Simulation summary

| Compound | Space group | Case | Functional | Average volume per atom [A^3/atom] | measured |
|---|---|---|---|---|---|
| Sr₂ZnN₂ | I4/mmm | +1.5% isotropic strain within the (001) plane | DFT (PBEsol) | 19.1 | unstrained Sr2ZnN2 (I4/mmm): volume = 19.24 Å³/atom (diffraction) |
| CaZn₂As₂ | P-3m1 | - | PET-OMAD-S+D3(BJ) (machine-learned potential) | 19.4 | volume = 21.03 Å³/atom (diffraction) |
| ZrTi₃N₂ | Amm2 | - | r2SCAN meta-GGA | 13.2 | - |
| WNbAlC | P-6m2 | - | DFT-LDA | 13.5 | - |
| L11 PtCu | R-3m | - | MEAM (force field) | 13.8 | - |
| zinc-blende AlP | F-43m | - | GFN1-xTB (tight binding) | 21.5 | - |
| antifluorite sodium selenide | - | pressurized to 2 GPa | DFT-LDA | 23.0 | Na2Se (Fm-3m) at ambient pressure: volume = 26.31 Å³/atom (diffraction) |
| wurtzite cadmium selenide | - | - | DFT (PBEsol) | 28.2 | volume = 28.05 Å³/atom (diffraction) |
| Ta₂HfC₃ | I4/mmm | - | DFT (PBE) | 11.6 | - |
| NaNCO | R3m | - | DFT-LDA | 13.0 | volume = 13.93 Å³/atom (diffraction) |
| rock-salt lanthanum monoselenide | - | - | SevenNet-l3i5 (machine-learned potential) | 28.4 | volume = 27.60 Å³/atom (diffraction) |
| CoAgAl₃ | P3m1 | - | EAM (force field) | 16.9 | - |
| vacancy-ordered double perovskite cesium hexachlorotitanate | - | -0.8% isotropic strain within the (001) plane | DFT (PBE) | 33.2 | unstrained Cs2TiCl6 (Fm-3m): volume = 29.64 Å³/atom (diffraction) |
| lanthanum oxytelluride | I4/mmm | +3% isotropic strain within the (001) plane | DFT (PBEsol) | 22.3 | unstrained La2O2Te (I4/mmm): volume = 22.26 Å³/atom (diffraction) |
| B₂AsSb | R3m | uniaxial [0001] strain of -1.5% | DFT-LDA | 15.2 | - |
| beta-silver iodide | - | - | DFT (PBEsol) | 33.5 | volume = 34.03 Å³/atom (diffraction) |
| ScInN₂ | P-4m2 | - | MACE-MPA-0 (machine-learned potential) | 15.4 | - |
| B1 calcium sulfide | - | +0.75% isotropic strain within the (001) plane | DFT (PBEsol) | 22.6 | unstrained CaS (Fm-3m): volume = 23.03 Å³/atom (diffraction) |
| SnSi3 | P3m1 | +2% biaxial strain in the (0001) plane | DFT (PBEsol) | 24.0 | - |
| rock-salt calcium selenide | - | pressurized to 3 GPa | revPBE+D3(BJ) | 24.0 | - |
| AlB2-type molybdenum diboride | - | - | r2SCAN meta-GGA | 8.7 | volume = 8.36 Å³/atom (diffraction) |
| B2 ScCu | Pm-3m | - | DFT-LDA | 15.8 | volume = 17.26 Å³/atom (diffraction) |
| cubic perovskite cesium cadmium fluoride | - | +1% isotropic strain within the (001) plane | DFT (PBEsol) | 18.1 | - |
| 3C-silicon carbide | F-43m | -1.2% isotropic strain within the (001) plane | revTPSS | 10.2 | unstrained SiC (F-43m): volume = 10.35 Å³/atom (diffraction) |